First-principles data

* hexagonal EuCuP (P63/mmc): r²SCAN formation energy -1.0 eV/atom
* tetragonal Th2Pd2In (P4/mbm): r²SCAN formation energy -0.8 eV/atom
* monoclinic Zn(BF4)F (C2/c): r²SCAN formation energy -2.9 eV/atom
* monoclinic TiNb5C5 (C2/m): r²SCAN formation energy -0.7 eV/atom
* MgWxMo1−xO4 (x = 0.75) (P2/c), randomly substituted solid solution: r²SCAN formation energy -2.6 eV/atom
* chalcopyrite magnesium silicon phosphide (I-42d): r²SCAN formation energy -0.5 eV/atom
* rhombohedral HgGaSbTe (R3m): r2SCAN+rVV10 formation energy -0.2 eV/atom
* monoclinic Ti3NbO8 (P2/m): r2SCAN+U formation energy -3.2 eV/atom
* orthorhombic Gd2WO6 (P212121): r²SCAN formation energy -3.2 eV/atom; vs observed: Gd2WO6 (C2/c): formation enthalpy = -2824 kJ/mol
* Pd1−xCux (x = 0.254) (Fm-3m), randomly substituted solid solution: r²SCAN formation energy 0.0 eV/atom
* Sc1.3In0.7Si2O7 (C2/m), random alloy: r²SCAN formation energy -3.1 eV/atom
* IrxRh1−xGe (x = 0.5) (Pnma), randomly substituted solid solution: r²SCAN formation energy -0.5 eV/atom
* PbFCl-type samarium oxychloride: r²SCAN formation energy -3.4 eV/atom; vs observed: formation enthalpy = -1000.4 kJ/mol, or -3.4562 eV/atom (tetragonal, 298 K)
* monoclinic MnGeCl4 (C2/m): r2SCAN+U+rVV10 formation energy -1.2 eV/atom
* ZnSiAs0.5P1.5 (I-42d), random alloy: r²SCAN formation energy -0.4 eV/atom
* Sc5Ge0.75Ga2.25 (P63/mcm), random alloy: r²SCAN formation energy -0.7 eV/atom
* orthorhombic CsU2O6 (Imma): r2SCAN+U formation energy -3.2 eV/atom; vs observed: CsU2O6 (phase not stated): formation enthalpy = -3.2082 eV/atom (298.15 K)
* orthorhombic AgSbO(SeO3)2 (Cmcm): r2SCAN+rVV10 formation energy -1.0 eV/atom
* tetragonal CaZnF4 (I41/a): r²SCAN formation energy -3.4 eV/atom
* ZnVO3 (C2/c): r2SCAN+U formation energy -2.1 eV/atom
* SnxPt1−xSe2 (x = 0.952) (P-3m1), randomly substituted solid solution: r2SCAN+rVV10 formation energy -0.4 eV/atom
* rock salt thulium arsenide: r²SCAN formation energy -1.8 eV/atom; vs observed: formation enthalpy = -72.8 kcal/mol (NaCl structure)
* Cr0.75Nb2.25B4 (Immm), randomly substituted solid solution: r²SCAN formation energy -0.7 eV/atom
* SrMo0.25Ge0.75O3 (Pm-3m), random alloy: r2SCAN+U formation energy -2.5 eV/atom
* ZrFeSi1−xPx (x = 0.25) (Pnma), randomly substituted solid solution: r²SCAN formation energy -0.8 eV/atom
* Cu1.5Ag1.5AsS4 (Pmn21), random alloy: r²SCAN formation energy -0.2 eV/atom
* orthorhombic RbSH·H2O (Cmc21): r2SCAN+rVV10 formation energy -1.0 eV/atom
* defect chalcopyrite zinc thiogallate: r²SCAN formation energy -0.9 eV/atom
* MgxZn1−xTe (x = 0.114) (P63mc), randomly substituted solid solution: r2SCAN+rVV10 formation energy -0.6 eV/atom
* wurtzite magnesium telluride (P63mc): r2SCAN+rVV10 formation energy -1.0 eV/atom; vs observed: formation enthalpy = -208 kJ/mol (powder, tabulated experimental enthalpy)
* CrxRu1−xO2 (x = 0.25) (P42/mnm), randomly substituted solid solution: r2SCAN+U formation energy -1.5 eV/atom
* Sc2Te0.312S2.688 (Fddd), randomly substituted solid solution: r2SCAN+rVV10 formation energy -2.1 eV/atom